Calculated properties

crystal  space group  system  method  remark  calculated band gap [eV]  measured
Sn4Pb2S3Te3  Pm  -  DFT-PBEsol  doubtful: the gap is so narrow that the bands may be crossed or inverted  0.08  -
Co2PdFe4  I4mm  -0.8% biaxial strain in the (110) plane  DFT-HSE06  -  0.00  -
W₅Ta₂Cu  Pm  lattice parameters set to TiTa₂W₅ values  DFT-r2SCAN  -  0.00  -
cyclododecasulfur (S)  -  (001) plane strained biaxially by +1.5%  HSE06+D3(BJ)  -  3.26  unstrained S (Fddd): band gap 2.6 eV (300 K)
InTlNa₂Cl₄  Imma  lattice parameters set to Na₂TlInBr₄ values  DFT-r2SCAN  -  3.04  -
C₆H₆AlIO₂  P1̄  -  MS1  -  3.44  -
TaSe₅  Cmcm  -  HSE06+D3(BJ)  -  0.00  -
C₄₀H₂₄S₂  P1̄  under 3 GPa  r²SCAN+D3(BJ)  doubtful: the cell isn't fully relaxed  0.64  C40H24S2 (P-1): optical gap 1.81 eV (film, UV-vis absorption onset)
BeCd₅S₃Se₃  P3m1  -  DFT-HSE06  -  1.77  -
MgBeSi2As4  I-4  -3% biaxial strain in the (001) plane, other dimensions held  DFT-HSE06  -  1.72  -
Ni₅Fe₃  P4/mmm  -  PBEsol+SOC  -  0.00  -
MoCuO₄  Cmcm  under uniaxial strain of +2.4% in the [100] direction, other dimensions fixed  DFT-PBEsol  doubtful: the gap is so narrow that the bands may be crossed or inverted  0.09  -
C4H5N3Se5  P-1  -  HSE06+D3(BJ)  -  1.82  -
LiNbCoAl  P4/nmm  -  LAK  -  0.00  -
UNaO₄  R3̄m  -  HSE12s  -  0.00  -
VNiCo₄S₈  R3m  under biaxial strain of +3% in the (0001) plane, other dimensions fixed  DFT-HSE06  doubtful  0.66  -
La4O3  I4/mmm  -0.5% biaxial strain in the (001) plane  DFT-HSE06  -  0.00  -
InNiCoSb  Pmma  (100) plane strained biaxially by -1.5%  PBEsol+SOC  -  0.00  -
Y6Si2PTe3  C2/m  -  SOGGA  -  0.00  -
ordered Ga₀.₅Al₀.₅Sb  P3m1  -  DFT-PBEsol  -  0.24  -
Mo₄Ti₅  P3̄m1  -  DFT-r2SCAN  -  0.00  -
HgS  P3m1  -  r²SCANh+SOC  -  0.33  HgS (P3121): band gap 2.1 eV (red form)
HgSn₂Pb₃S₆  C2/m  lattice parameters set to Pb₃Sn₂HgSe₆ values  DFT-HSE06  -  1.10  -
Cd₂MgTe₃  C2  -  DFT-HSE06  -  1.50  -